Simulation summary

formula; symmetry; system; experiment; method; remark; result
Ba3MgO4; Pm-3m; -; -; LDA (VWN); -; effective mass of electrons 0.24 m_e
NiPdAgIn intermetallic; Pmmm; -; -; DFT-PBEsol; -; computed energy band gap 0.00 eV
In2Ga2P3Bi; R3m; -; -; DFT (r2SCAN); "metallic, and in good metals electrons carry most of the heat; the lattice part leaves out scattering by electrons, so may be too high"; "lowest zone-center optical phonon frequency (negative if imaginary) 34.05 cm^-1; mean κ_lat (T = 300 K) 12.78 W/m-K; in-plane (⊥ c) lattice thermal conductivity at 300 K 15.68 W/m-K; Tr(κL)/3 at 300 K with zero isotopic mass variance 12.88 W/m-K"
TaVNi6 intermetallic; Cmmm; +1% axial strain in the [100] direction; -; PET-OMAD-S (machine-learned potential); -; V/N 11.4 Å³ per atom
CaZnP (calcium zinc phosphide); C2/m; -; -; DFT-PBEsol; doubtful; "⟨ε∞⟩ 11.61; mean long-wavelength refractive index 3.407"
LaTaNbPt2 intermetallic; I-4m2; -; -; hybrid DFT (HSE06); -; V/N 21.4 Å³ per atom
rutile SnO2; P42/mnm; -; C44 = 103.1 GPa (single crystal, 300 K), Poisson's ratio = 0.29 (298 K), longitudinal speed of sound = 7.02 km/s (rutile), transverse speed of sound = 3.81 km/s, Debye temperature = 570 K; PET-OMAD-S (machine-learned potential); -; "C44 87.47 GPa; polycrystalline Poisson's ratio ν (Hill average) 0.381; vL (polycrystal) 5.980 km s⁻¹; vt (polycrystal) 2.619 km s⁻¹; ΘD (elastic) 382.6 K"
YScCSe; P-3m1; -; -; PET-MAD-S 1.6 (machine-learned potential); -; "C44 76.88 GPa; polycrystalline Poisson's ratio ν (Hill average) 0.194; vL (polycrystal) 6.287 km s⁻¹; vt (polycrystal) 3.875 km s⁻¹; ΘD (elastic) 482.8 K"
ordered ScSe0.5Te0.5; R3m; -; -; DFT-PBEsol; -; ΔHf -1.37 eV/atom
Li3TlI4 (lithium thallium iodide); Cmmm; -; -; DFT (r2SCAN); -; effective mass of electrons 0.37 m_e
ZrSn2S3Se3; P3m1; +1% biaxial strain in the (0001) plane; -; rVV10; -; lowest zone-center optical phonon frequency (negative if imaginary) 20.31 cm^-1
CsNa2LaI6 (cesium sodium lanthanum iodide); R3; -; -; rSCAN; -; computed energy band gap 3.47 eV
gamma′-Ni3Ga; -; -; -; DFT (r2SCAN); -; "density of states within about 0.4 eV of the Fermi energy 0.657 states/eV per atom; spin polarisation in the vicinity of the Fermi level -51.56 %; maximum zone-centre phonon frequency ω_max of the modelled cell 295.2 cm^-1; highest spin moment of any atom 0.361 μ_B"
LiIrGa2 intermetallic; Fm-3m; -; -; DFT-PBEsol; -; "density of states within about 0.2 eV of the Fermi energy 0.385 states/eV per atom; mean Fermi velocity ⟨vF⟩ 8.162 10⁵ m/s; shear modulus (VRH average) 43.59 GPa; E_VRH 118.5 GPa; C11 158.5 GPa; C12 130.7 GPa"
BaAgP (barium silver phosphide); P63/mmc; -; volume = 25.76 Å³/atom (diffraction); DFT (r2SCAN); -; V/N 26.1 Å³ per atom
Rb2K2BeAsP; R3m; -2% axial strain in the [11-20] direction; -; r2SCAN0; -; computed minimum direct energy gap 2.433 eV